Task: estimate the DFT (r2SCAN) result for AsNb$_{3}$P$_{2}$ (Cm, no. 8) (Cm-type order, 25% pairs of dissimilar atoms).
Answer: DOS within ~0.4 eV of E$_{F}$ 0.238 states/eV per atom

Task: estimate the DFT (PBEsol) result for CdMnSSe (Cm, no. 8) (-1% (001) biaxial strain).
Answer: net spin moment 1.2 μ_B/atom

Q: What does MACE-MPA-0 (machine-learned potential) give for RuCo3GeSi3 (R3)?
A: The mean atomic volume is 12 Å^3/atom.

Q: What does PET-MAD-S 1.6 (machine-learned potential) give for Ge$_{2}$Sb$_{2}$Se$_{5}$ (Cm, no. 8)?
A: The mean atomic volume is 27 Å^3/atom.

Q: What does CHGNet 0.3.0 (machine-learned potential) give for GeMgO$_{2}$ (P3m1, no. 156)?
A: The mean atomic volume is 15 Å^3/atom.

Task: estimate the HSE03 result for Hf$_{2}$O$_{6}$PbSn (P4/mmm, no. 123).
Answer: theoretical band gap E$_{g}$ 2.8 eV

Q: What does DFT (PBEsol) give for ordered Sn$_{0.25}$Si$_{0.5}$Ge$_{0.25}$O$_{2}$ (P-1, no. 2)?
A: The effective mass of electrons is 0.31 m_e.

Task: estimate the r2SCAN+D3(BJ) result for a 2D slab of Sb$_{2}$SeTe$_{2}$ (uniaxial strain of -0.75% parallel to the shortest primitive vector) (remark: doubtful).
Answer: ionisation energy 5.1 eV

Q: What does DFT (PBE) give for a 2D slab of CoMoS$_{2}$Se$_{2}$ (ΔL/L$_{0}$ = +3% along the in-plane direction orthogonal to a shortest lattice vector, other dimensions clamped)?
A: The theoretical band gap E$_{g}$ is 0.0 eV.

Task: estimate the DFT (PBEsol) result for MnSe (R-3m, no. 166) (+1% (11-20) biaxial strain).
Answer: cell length c 9.232 angstrom, calculated density 5.918 g cm⁻³, average nearest-neighbor distance ⟨d$_{NN}$⟩ 2.651 angstrom, minimum first-shell distance around Mn 2.651 angstrom, maximum first-shell bond length around manganese 2.674 angstrom and ε$_{⊥}$ (normal to the (11-20) plane) -0.758 %
Experiment gives unstrained MnSe (Fm-3m) a density of 5.55 g/cm³ (288 K).

Q: What does r2SCAN+rVV10 give for SeTeW (P-6m2, no. 187)?
A: The theoretical E$_{g}$^dir is 0.758 eV.

Q: What does rigid-ion Morse (force field) give for rutile TiO2 (P42/mnm) (-3% biaxial strain in the (100) plane)?
A: The mean atomic volume is 10 Å^3/atom.
In experiments on unstrained TiO2 (P42/mnm), the volume is 10.39 Å³/atom (300 K, diffraction).

Q: What does DFT (PBE) give for B$_{13}$Ge$_{2}$ (R-3m, no. 166) (remark: without LO-TO splitting)?
A: The ω$_{max}$(Γ) is 929 cm-1.

Q: What does LDA (VWN) give for B$_{2}$Fe$_{2}$Y (I4/mmm, no. 139)?
A: The net spin moment is 0.2 μ_B/atom.

Task: estimate the DFT (PBEsol) result for KLiTe2 (P63/mmc) (at 6 GPa).
Answer: mean atomic volume 27 Å^3/atom

Task: estimate the DFT (LDA) result for PtSeS (P3m1) (+1.5% biaxial strain in the (0001) plane).
Answer: DOS within ~0.2 eV of E$_{F}$ 0.113 states/eV per atom